First-principles data

1. intermetallic NbAl2 [P6/mmm]: DFT-PBEsol directionally averaged resistivity–mean free path product 11.33 10⁻¹⁶ Ω m², basal-plane ρλ 12.22 10⁻¹⁶ Ω m², out-of-plane (c-axis) ρλ product 9.898 10⁻¹⁶ Ω m², Hill-averaged Poisson ratio 0.304, aggregate compressional wave velocity VP 6.645 km/s, S-wave velocity of the polycrystalline material 3.527 km/s
2. Na2H2OSe [Pm], at 12 GPa: HSEsol computed minimum direct energy gap 3.631 eV
3. lithium hafnium oxide (Li2HfO3) [C2/m], (001) plane strained biaxially by +3%: DFT (LDA) a 9.621 angstrom, b-axis lattice constant 4.247 angstrom, unit-cell parameter c 3.119 angstrom, volumetric mass density 6.263 g/cc, mean NN distance 2.005 angstrom, shortest bond length from O to its first coordination sphere 1.960 angstrom [experimental value: unstrained Li2HfO3 (Cc): density = 6.54 g/cm³ (directly measured, not X-ray density)]
4. spinel Ga2MnO4, +3% uniaxial strain parallel to [110]: LAK magnetization M 0.00 μB/atom
5. Pd: DFT (r2SCAN) average DOS within approximately ±0.2 eV of the Fermi level 2.076 states/eV per atom, average electron speed at the Fermi level 2.880 10⁵ m/s, GH 41.31 GPa, E_VRH 115.4 GPa, c11 216.8 GPa, c12 170.9 GPa [experimental value: shear modulus = 44 GPa (ultrasonic pulse-echo overlap), Young's modulus = 112 GPa (fcc, 298 K), C11 = 221 GPa (fcc, single crystal), C12 = 176.1 GPa (fcc, 0 K)]
6. tantalum tin selenide (TaSnSe4) [P-3m1], at the lattice parameters of VSnSe4: PBE+D3(BJ) mean NN distance 2.648 angstrom, ⟨d⟩ from the Ta site to its 6 NNs 2.625 angstrom
7. Ga2ScAlO6 [P4/mmm]: DFT-PBEsol atomic volume 11.4 Å³ per atom
8. palladium gallium silicide (PdGa2Si2) [P-3m1]: PET-OMAD-S (machine-learned potential) formation energy per atom -0.01 eV atom⁻¹
9. NaCl-type InP: DFT-PBE average DOS within approximately ±0.2 eV of the Fermi level 0.561 states/eV per atom, average electron speed at the Fermi level 6.985 10⁵ m/s
10. ordered Sn0.5Ge0.5 [F-43m]: MS2 atomic volume 28.6 Å³ per atom
11. WReS3Se, sheet, +3% uniaxial strain in its plane, at right angles to a shortest lattice vector: MACE-MPA-0 (machine-learned potential) strain energy 8.667 meV/atom, uniaxial stress as force per unit width (positive for tension) 3.117 N/m
12. Sb2Se2Te, two-dimensional crystal, +3% in-plane biaxial strain: DFT-PBE mean NN distance 2.959 angstrom, out-of-plane distance between the outermost atoms 6.786 angstrom, shortest bond length from Sb to its first coordination sphere 2.857 angstrom, maximum first-shell bond length around antimony 3.064 angstrom